HSE06 predicts that CuHgSe2O6 (#14) has a lattice parameter a of 7.545 Å, a lattice constant b of 10.840 Å, a lattice constant c of 7.625 Å and a lattice angle β of 95.74 °. OFR2 gives AlTa4C3 (#194) a lattice parameter a of 3.120 Å and a lattice constant c of 24.107 Å. Experimentally, it has a = 3.09, c = 23.71 Å (β, 413 MAX phase). optB86b-vdW predicts that Sn2Mn (#140) has a lattice parameter a of 6.606 Å and a lattice constant c of 5.382 Å. In experiments on it, a = 6.644, c = 5.421 Å (157 K, diffraction). revPBE+D3 predicts that anti-NiAs-type CrH has a lattice parameter a of 2.630 Å and a lattice constant c of 4.276 Å. Measurements on CrH (P63/mmc) find a = 2.727 Å (hcp). BEEF-vdW predicts that In3Pd2 (#164) has a lattice parameter a of 4.647 Å and a lattice constant c of 5.688 Å. Experiment gives In3Pd2 (P-3m1) a = 4.53, c = 5.5 Å (D5_13 type). r2SCAN predicts that GaBr3 (#14) has a lattice parameter a of 9.027 Å, a lattice constant b of 5.793 Å, a lattice constant c of 11.234 Å and a lattice angle β of 107.92 °. PBEsol gives PtSe2 (#164) a lattice parameter a of 3.763 Å and a lattice constant c of 4.850 Å. In experiments on PtSe2 (P-3m1), a = 3.724, c = 5.062 Å (trigonal, C6). PBE0 predicts that Cu2ZnGeSe4 (I-4) has a lattice parameter a of 5.639 Å and a lattice constant c of 11.112 Å. Measurements on it find a = 5.61 Å (X-ray diffraction). PBEsol predicts that antiferroelectric KCN has a lattice parameter a of 4.156 Å, a lattice constant b of 6.073 Å and a lattice constant c of 5.271 Å. When KCN (Pmmn) is measured, a = 4.2 Å (neutron diffraction, on the paper's own axes). rev-vdW-DF2 predicts that Ca4GdO10B3 (#8) has a lattice parameter a of 8.080 Å, a lattice constant b of 16.033 Å, a lattice constant c of 3.547 Å and a lattice angle β of 101.17 °. In experiments on Ca4GdO10B3 (Cm), a = 8.105, b = 16.032, c = 3.56 Å (295 K, powder XRD, on the paper's own axes). HSE06 predicts that Heusler MnCo2Ge has a lattice parameter a of 5.874 Å. Measurements on MnCo2Ge (Fm-3m) find a = 5.743 Å (L2_1 full Heusler). rVV10 predicts that L12 AlZr3 has a lattice parameter a of 4.398 Å. When it is measured, a = 4.372 Å (Cu3Au type).